Simulation summary

r²SCAN run on Sc2TaC2 (P-3m1, No. 164) finished: compression modulus = 139 GPa
r2SCAN+rVV10 run on FeVSbO6 (P42nm, No. 102) finished: quadrupole coupling eQV_zz of ¹²¹Sb = 2.21 mm/s
r2SCAN, with a whole hole run on NOBr (P21/c, No. 14) finished: absorption cross-section at the first N K-edge peak with a full core hole = 12.724 Mb, energy of the first absorption maximum at the nitrogen K edge in the full-core-hole (FCH) approximation = 400.89 eV, N K-edge energy at the first inflection point (full core hole) = 400.5 eV, position of the nitrogen K-edge absorption maximum in the full core-hole (FCH) approximation = 400.9 eV
r²SCAN run on (130) Hf5Rh2In4 surface (Pbam, No. 55) finished: work function Φ = 4.14 eV
r²SCAN run on Hf2ZrN2 (R-3m, No. 166) finished: crystal density = 11.26 g/cm^3, decomposition energy ΔEd (compound minus competing phases) = 2 meV per atom, atomization energy per atom = 7.25 eV/atom, density of states at the Fermi level = 0.27 per eV per atom
HSE run on NaTaSiO5 (C2/c, No. 15) finished: calculated minimum direct band gap = 5.50 eV
r²SCAN run on γ′-Ni3Al (Pm-3m) finished: crystal density = 7.69 g/cm^3, decomposition energy ΔEd (compound minus competing phases) = -34 meV per atom, atomization energy per atom = 4.81 eV/atom, density of states at the Fermi level = 0.51 per eV per atom; vs measured: density = 7.25 g/cm³, cohesive energy = 4.62 eV per atom (L1_2)
r²SCAN run on La9Co2Sn3 (P-3m1, No. 164) finished: compression modulus = 42 GPa
phonons alone in r2SCAN, at 300 K run on LaPd5 (P6/mmm, No. 191) finished: electron mean free path λ at 300 K (r2SCAN, with any SOC correction) = 3.4 nm, resistivity due to phonon scattering at 300 K, calculated with the r2SCAN functional and any correction for spin-orbit interaction = 47.76 μΩ·cm
r2SCAN+rVV10 run on Na5Tm4Si4O16F (I-4, No. 82) (remark: 4f moments left out) finished: net magnetic moment μ = 0.00 μB per atom
r²SCAN run on La2SnO5 (Pnma, No. 62) finished: calculated bandgap = 3.52 eV
r²SCAN run on Mn3PaO6 (P1, No. 1) finished: crystal density = 6.70 g/cm^3, decomposition energy ΔEd (compound minus competing phases) = 90 meV per atom, atomization energy per atom = 5.89 eV/atom
r2SCAN+rVV10 run on ThRh2In2 (Cmc21), (131) surface finished: surface energy per unit area = 1.31 J m-2
r²SCAN run on fcc Ir (Fm-3m), (331) surface finished: work function Φ = 5.08 eV; vs measured: Ir (Fm-3m): work function = 5.67 eV (one particular crystal face)
r2SCAN+U run on LaMoO3 (Pnma, No. 62), temperature: 300 (remark: without scattering by spins) finished: largest principal value of the r2SCAN+U BTE lattice thermal conductivity tensor at 300 K = 5.41 W/m-K, r2SCAN+U BTE mean phonon thermal conductivity at 300 K neglecting phonon-isotope scattering = 5.30 W/m-K, κL along a at 300 K (BTE, r2SCAN+U) = 5.30 W/m-K, lattice thermal conductivity along the b axis at 300 K (BTE, r2SCAN+U) = 5.02 W/m-K, κL along c at 300 K (r2SCAN+U, phonon BTE) = 5.41 W/m-K
BSE on r2SCAN run on YAB (YAl3(BO3)4) (R32, No. 155), element: O, site: O1 finished: E_CBM − E_peak for the first O K-edge XANES peak (BSE) = 2.2 eV, oxygen K-edge XANES linear dichroic signal = 2.44 Mb
r²SCAN run on (111) Cu2ZnIn2S5 surface (C2221, No. 20) (remark: may be polar) finished: surface energy per unit area = 0.59 J m-2
r2SCAN, Reuss's bound at 300 K run on ZrGeSi (Cmcm, No. 63) finished: BR (300 K, r2SCAN) = 117.6 GPa
HSE run on ZrTiInN (P-3m1, No. 164) finished: largest site-resolved magnetic moment = 0.10 μ_B, magnetization = 0.03 T
strained cells' levels (r2SCAN, without spin-orbit coupling) run on Ga4SiSb2Se (I-42m, No. 121) finished: valence-band deformation potential = 2.0 eV
PBE0 run on Cs2ZrO3 (Cmcm, No. 63) finished: volume per atom = 21.8 Å³ per atom
r²SCAN run on rock-salt YS finished: energy width ΔE of the transparent range above the lowest plasmon resonance = 0.00 eV, width of the spectral range with hyperbolic behavior = 0.00 eV, chroma = 30, L* value = 91, a* value = -5, yellowness (b*) = 29
DD-RSH-CAM with spin-orbit coupling run on Cu2MgSiTe4 (I-42m) finished: offset of the lowest direct gap above the band gap calculated with DD-RSH-CAM = 0.09 eV
r²SCAN run on TbAu2TlAs2 (P-3m1, No. 164) finished: crystal density = 10.53 g/cm^3, decomposition energy ΔEd (compound minus competing phases) = 51 meV per atom, density of states at the Fermi level = 0.12 per eV per atom
the Bethe-Salpeter equation for an X-ray absorption spectrum (on r2SCAN's bands) run on ZnInON (Pca21, No. 29) finished: σ_abs at the first N K-edge XAS peak (BSE) = 2.11 Mb
strained cells' stresses (r2SCAN) run on ThGeO4 (I41/amd, No. 141) finished: longitudinal elastic constant cl (input to AMSET) = 243 GPa
r²SCAN run on (111) famatinite-type Cu3AsSe4 surface finished: surface energy per unit area = 0.33 J m-2
r²SCAN run on Li2HgSiSe4 (I-42m) finished: volume per atom = 24.0 Å³ per atom
HSE run on cubic PbHfO3 (Pm-3m), carriers: holes finished: minimum effective mass of holes over all directions at the HSE06 level = 0.50 m0, mh* in the heaviest direction (HSE06) = 0.50 m0, assured valence-band density of states effective mass at the HSE06 level = 1.14 m0, Nv*K* for holes (HSE06) = 3.4, assured valence-band Fermi surface complexity factor Nv*K* from HSE06 = 3.4, smallest HSE06 direct gap between the top two valence bands near the band edge = 0.57 eV
Boltzmann equation in r2SCAN+U run on double perovskite La2NiTiO6 finished: proportion of κ_lat due to intermode phonon tunnelling at 300 K (Boltzmann transport, r²SCAN+U) = 11.00 %, mean phonon Γ/ω at 300 K (r2SCAN+U BTE) = 2.90 %
HSE run on ilmenite ZnSnO3 finished: calculated minimum direct band gap = 3.23 eV, calculated band gap including spin-orbit coupling = 3.14 eV; vs measured: optical gap = 3.7 eV (at an unstated temperature, by optical absorption), band gap = 3.7 eV (powder, optical absorption)
r²SCAN run on In6MoO12 (R-3) finished: volume per atom = 12.3 Å³ per atom